DFT results

Compound; Space group; System; Functional; Volume per atom [Å^3/atom]; experiment
Se3Ta4TeZr4; No. 107; -; BEEF-vdW; 22; -
CSnZr6; No. 148; -; DFT (r2SCAN); 21; -
IrY3; No. 63; under 6 GPa pressure; DFT (r2SCAN); 25; -
nitronium nitrate (N2O5); -; under 2 GPa pressure; r²SCAN+D4; 11; N2O5 (P63/mmc) at ambient pressure: volume = 11.89 Å³/atom (diffraction)
ZrCo6P4; P-6m2; +2.4% biaxial strain in the (10-10) plane; DFT (r2SCAN); 12; -
Br4CdNa2; No. 65; -; DFT (r2SCAN); 29; -
alpha-Ga4GeO8; No. 12; uniaxially strained by -1.5% along [010]; MACE-MPA-0 (machine-learned potential); 11; unstrained Ga4GeO8 (C2/m): volume = 10.84 Å³/atom (diffraction)
NiAs-type PtSn; No. 194; -; OFR2; 20; volume = 19.81 Å³/atom (diffraction)
CuSb3Sr2Zn2; No. 194; -; DFT (r2SCAN); 27; -
Na2H11PO8; Pmn21; -; r²SCAN+D3(BJ)-ATM; 9; volume = 9.72 Å³/atom (diffraction)
C4H20B4Cl2N2O6; No. 2; under 2 GPa pressure; r²SCAN+rVV10; 8; -
As2GaIn; No. 156; -; DFT (r2SCAN); 26; -